First-principles data

crystal	space group	case	functional	remark	total magnetic moment per atom [μB per atom]	measured
Mn2Co3Al	Cmmm, #65	biaxial ε_∥ = +1.5%, (100) plane	DFT-PBEsol	-	1.3	-
MgZn5Y4Mn2	I4mm, #107	-	AM05	-	0.5	-
Mn2C	I4/mcm, #140	-	HSE03	doubtful: it relaxed to a cell whose proportions differ from the given one's by over 8%	2.3	-
manganese aluminum boride MAB phase	-	-	DFT (LDA)	-	0.1	-
TiMnTe4	P-3m1, #164	+1.5% [11-20]/[0001] shear strain	DFT-HSE06	-	0.5	-
TaVIr2O8	Immm, #71	biaxial ε_∥ = -1%, (001) plane	DFT-PBEsol	-	0.1	-
ZrMn2O6	P-31m, #162	at the lattice parameters of TiMn2O6	DFT-PBEsol	-	0.7	-
CaFe2Si2	I4/mmm	-	TPSS	-	0.6	-
Rh2Au3	I4/mmm, #139	-	SOGGA	-	0.2	-
Fe2CoGe	P4/mmm	+1% biaxial strain in the (100) plane, other dimensions held	BEEF-vdW	-	1.3	unstrained Fe2CoGe (F-43m): saturation moment per atom = 1.25 μB (polycrystal, 5 K, SQUID magnetometry at 5 T)
Sr2CoZnO2Se2	P3m1, #156	-	v2-sregTM	not the ground state	0.4	-
HfRePtSe6	P3m1, #156	at the lattice parameters of HfZrPtSe6	HSEsol	doubtful: a missing or small moment may come from starting with too little spin, or none	0.0	-
L21 Co2FeAl	-	under biaxial strain of -3% in the (001) plane, other dimensions fixed	LDA (VWN)	-	1.2	unstrained Co2FeAl (Heusler, Fm-3m): saturation moment per atom = 1.3 μB
YTiF6	Fm-3m, #225	-	r²SCAN+SOC	-	0.1	-
gadolinium vanadate	P4/nbm, #125	-2% [110] uniaxial strain	PBEsol+U	-	1.2	-
Ca5VO6	C2/m, #12	-2% [010] uniaxial strain	DFT-HSE06	not the ground state	0.2	-
Cr2CoAl3	P4/mmm, #123	-	MVS	not the ground state	1.1	-
MnSeF	P3m1, #156	-	DFT-HSE06	-	1.3	-
Mn2CoIn	F-43m	-1.5% biaxial strain in the (111) plane	DFT-PBEsol	not the ground state	1.9	unstrained Mn2CoIn (F-43m): saturation moment per atom = 0.475 μB (polycrystal, 5 K, SQUID)
TiCu3In2	P4/mmm, #123	-	DFT-HSE06	-	0.1	-
CmCo2	Fd-3m, #227	-	optPBE-vdW	not the ground state	2.8	-
NdCu2Ge2	I4/mmm, #139	-	DFT-r2SCAN	-	0.6	-
RbFeSe2	C2/c, #15	biaxial ε_∥ = +0.8%, (010) plane	r²SCAN+rVV10	-	0.0	-
CuCrSe2	R3m	at 15 GPa	r²SCAN+rVV10	-	0.8	-
Co2Al3	I4/mmm, #139	-	rev-vdW-DF2	-	0.2	-
TiPt2Se4Te2	P-3m1, #164	+1% [11-20] uniaxial strain	DFT (LDA)	-	0.0	-
Fr2MnI2Cl4	I4/mmm, #139	biaxial ε_∥ = +0.5%, (001) plane	DFT-HSE06	-	0.3	-
CoPtCu10	C2/m	-	DFT-r2SCAN	-	0.1	-
YCuMnGe2	I-4m2, #119	-	PBEsol+SOC	-	0.6	-
CoAs2O6	P-31m, #162	-	r²SCAN+rVV10	not the ground state	0.3	-
RhCu	Pm-3m, #221	-	rVV10	-	0.5	-
Pd2NiSn	Fm-3m, #225	at the lattice parameters of Pd2AgSn	DFT-HSE06	-	0.2	-